| crystal | space group | case | theory | remark | result | expt. |
|---|---|---|---|---|---|---|
| NbTiSiGe | Pmm2 | - | GGA-PBE | - | average DOS within approximately ±0.2 eV of the Fermi level 0.541 states/eV per atom | - |
| NiPt | P-6m2 | +3.6% uniaxial strain along [0001] | GGA-PBEsol | - | average DOS within approximately ±0.2 eV of the Fermi level 1.789 states/eV per atom; mean magnitude of the group velocity on the Fermi surface 2.530 10⁵ m/s; DOS spin polarization near EF -77.16 %; maximum local spin moment 0.852 μB; σ (uniaxial, tension positive) 9.253 GPa | unstrained Ni0.5Pt0.5 (alloy, Fm-3m): ordered moment 0.28 μB (for Ni, magnetic diffuse neutron scattering) |
| Ga₃TiO₆ | R3 | - | GGA-PBE | - | average DOS within approximately ±0.2 eV of the Fermi level 0.405 states/eV per atom; DOS spin polarization near EF 93.97 %; maximum local spin moment 0.746 μB | - |
| ThBi | Pm-3m | - | GGA-PBEsol | - | average DOS within approximately ±0.2 eV of the Fermi level 1.044 states/eV per atom; mean magnitude of the group velocity on the Fermi surface 3.930 10⁵ m/s; VRH shear modulus G 28.21 GPa; E_VRH 75.96 GPa; second-order elastic constant C11 107.9 GPa; second-order elastic constant C12 69.70 GPa | - |
| PdPt₃Si₄ | Pm | uniaxially strained by +1.5% along [100], zero transverse strain | GGA-PBE | - | average DOS within approximately ±0.2 eV of the Fermi level 0.241 states/eV per atom | - |
| Bi | Fm3̄m | - | r²SCAN | - | average DOS within approximately ±0.2 eV of the Fermi level 0.724 states/eV per atom; mean magnitude of the group velocity on the Fermi surface 12.60 10⁵ m/s | - |
| Co₇Fe | P4/mmm | uniaxial strain ∥ [100]: -1% | GGA-PBE | - | average DOS within approximately ±0.2 eV of the Fermi level 1.073 states/eV per atom; DOS spin polarization near EF -64.69 %; maximum local spin moment 2.569 μB | - |
| CuGaS2 | P3m1 | -2% biaxial strain in the (0001) plane | PBE+D3 | doubtful | average DOS within approximately ±0.2 eV of the Fermi level 0.096 states/eV per atom | - |
| monoclinic CoGe | - | - | r²SCAN | - | average DOS within approximately ±0.2 eV of the Fermi level 0.483 states/eV per atom | - |
| delta′-NbN | P6₃/mmc | +3% biaxial strain parallel to (0001) | GGA-PBEsol | - | average DOS within approximately ±0.2 eV of the Fermi level 0.262 states/eV per atom; mean magnitude of the group velocity on the Fermi surface 4.824 10⁵ m/s; E(ε) − E(0) 40.22 meV atom⁻¹; direction-averaged in-plane stress σip (positive for tension) 19.67 GPa | - |
| SnPdAg₂ | Pm | - | r²SCAN | - | average DOS within approximately ±0.2 eV of the Fermi level 0.354 states/eV per atom | - |
| WMoCo6 | P-6m2 | at 2.5 GPa | GGA-PBEsol | - | average DOS within approximately ±0.2 eV of the Fermi level 0.793 states/eV per atom; DOS spin polarization near EF -4.53 %; maximum local spin moment 0.292 μB | - |
| RhCuO₂ | R3̄m | at 6 GPa | MS2 | - | average DOS within approximately ±0.2 eV of the Fermi level 0.903 states/eV per atom | - |
| hexagonal close-packed Na | - | - | WC | - | average DOS within approximately ±0.2 eV of the Fermi level 0.466 states/eV per atom; mean magnitude of the group velocity on the Fermi surface 10.23 10⁵ m/s | - |
| NiPtIr₂Si₄ | Pm | -0.8% biaxial strain parallel to (100) | GGA-PBE | - | average DOS within approximately ±0.2 eV of the Fermi level 0.229 states/eV per atom; direction-averaged in-plane stress σip (positive for tension) -2.679 GPa | - |
| PdLa | Cmcm | - | GGA-PBEsol | - | average DOS within approximately ±0.2 eV of the Fermi level 0.749 states/eV per atom; mean magnitude of the group velocity on the Fermi surface 4.972 10⁵ m/s; polarization-averaged intraband plasma energy 4.824 eV; direction-averaged ρλ 12.02 10⁻¹⁶ Ω m² | - |
| MoZrTi₂Si₄ | Pm | uniaxial strain ∥ [001]: -1% | GGA-PBE | - | average DOS within approximately ±0.2 eV of the Fermi level 0.571 states/eV per atom; E(ε) − E(0) 0.795 meV atom⁻¹; σ (uniaxial, tension positive) -1.590 GPa | - |
| HgRh₂Na₄Si | R3m | - | optB88-vdW | - | average DOS within approximately ±0.2 eV of the Fermi level 0.428 states/eV per atom | - |
| Ta3PdSi4 | Pm | - | GGA-PBEsol | - | average DOS within approximately ±0.2 eV of the Fermi level 0.483 states/eV per atom | - |
| PtVSi | F4̄3m | cell parameters taken from VCoSi | DFT-LDA | - | average DOS within approximately ±0.2 eV of the Fermi level 0.978 states/eV per atom; mean magnitude of the group velocity on the Fermi surface 2.534 10⁵ m/s; maximum local spin moment 0.000 μB | - |
| rock-salt TiC | Fm-3m | - | GGA-PBE | - | average DOS within approximately ±0.2 eV of the Fermi level 0.150 states/eV per atom; VRH shear modulus G 180.3 GPa; E_VRH 437.4 GPa; second-order elastic constant C11 520.1 GPa; second-order elastic constant C12 121.2 GPa; second-order elastic constant C44 168.5 GPa | shear modulus 186 GPa (single crystal, 298 K), Young's modulus 462 GPa (5% porosity), C11 513 GPa (halite, single crystal), C12 113 GPa (NaCl structure), C44 175 GPa (cubic, single crystal, 298 K) |
| MnLaSi₂ | Cmcm | -3% biaxial strain parallel to (100) | AM05 | - | average DOS within approximately ±0.2 eV of the Fermi level 0.508 states/eV per atom; DOS spin polarization near EF -27.11 %; maximum local spin moment 1.776 μB | unstrained MnLaSi2 (TbFeSi2 type, Cmcm): ordered moment 2.07 μB (for Mn, neutron diffraction) |
| V₄SnGe₅ | I4̄ | cell parameters taken from SnSi₄Ge₅ | DFT-LDA | - | average DOS within approximately ±0.2 eV of the Fermi level 0.731 states/eV per atom | - |
| Co₂Fe₂Mn | Fmmm | +0.75% biaxial strain parallel to (001) | GGA-PBE | - | average DOS within approximately ±0.2 eV of the Fermi level 1.095 states/eV per atom; DOS spin polarization near EF 9.23 %; maximum local spin moment 2.464 μB | - |
| delta2-MoN | - | uniaxial strain ∥ [11̄00]: +1.5% | DFT-LDA | - | average DOS within approximately ±0.2 eV of the Fermi level 0.475 states/eV per atom; mean magnitude of the group velocity on the Fermi surface 6.832 10⁵ m/s | - |
| TiSb | Fm3̄m | - | SCAN | - | average DOS within approximately ±0.2 eV of the Fermi level 1.023 states/eV per atom; mean magnitude of the group velocity on the Fermi surface 3.680 10⁵ m/s | - |
| Mo₇W | P2/m | (100) in-plane biaxial strain of +2.4%, no out-of-plane cell relaxation | DFT-LDA | - | average DOS within approximately ±0.2 eV of the Fermi level 0.644 states/eV per atom; direction-averaged in-plane stress σip (positive for tension) 14.35 GPa | - |
| Zn4As2S | P4/mmm | - | GGA-PBE | - | average DOS within approximately ±0.2 eV of the Fermi level 0.310 states/eV per atom | - |
| Pt | Fm-3m | - | GGA-PBE | - | average DOS within approximately ±0.2 eV of the Fermi level 1.887 states/eV per atom; mean magnitude of the group velocity on the Fermi surface 4.028 10⁵ m/s | - |
| Al₃CuNiCo | Amm2 | - | r²SCAN | - | average DOS within approximately ±0.2 eV of the Fermi level 0.404 states/eV per atom | - |
| CrWO₆ | P4/mmm | at 3 GPa | LAK | - | average DOS within approximately ±0.2 eV of the Fermi level 0.327 states/eV per atom | - |
| Ti2VSe3Te3 | P3m1 | - | GGA-PBE | - | average DOS within approximately ±0.2 eV of the Fermi level 0.501 states/eV per atom; DOS spin polarization near EF 28.73 %; maximum local spin moment 1.522 μB | - |